Computed values

compound	symmetry	case	expt.	theory	remark	result
MgGePAs	R3m	-	-	vdW-DF-cx	doubtful	average electron speed at the Fermi level 3.155 10⁵ m/s
SnGePCl	-	atomically thin sheet, under an in-plane biaxial strain of +2.25%	-	HSE03	-	E<sub>vac</sub> − E<sub>CBM</sub> 4.26 eV
V2H	I41/amd	-	-	PBE	-	density of states within about 0.4 eV of the Fermi energy 0.704 states/eV per atom
spinel ZnIn<sub>2</sub>O<sub>4</sub>	-	-	-	LDA	-	V/N 12.2 Å3/atom
HgCd<sub>2</sub>S<sub>2</sub>Se	P3m1	-	-	PBEsol	-	incompressibility 58 GPa
Ga<sub>2</sub>CS	P3m1	+2.4% biaxial strain parallel to (10-10)	-	PET-MAD-S 1.6 (machine-learned potential)	-	V/N 16.6 Å3/atom
brunogeierite (GeFe<sub>2</sub>O<sub>4</sub>)	-	FM spin arrangement	GeFe2O4 (Fd-3m): volume 10.63 Å³/atom (diffraction)	PBEsol	-	V/N 10.4 Å3/atom
PbGe	I-4m2	-	-	MACE-MPA-0 (machine-learned potential)	-	V/N 26.2 Å3/atom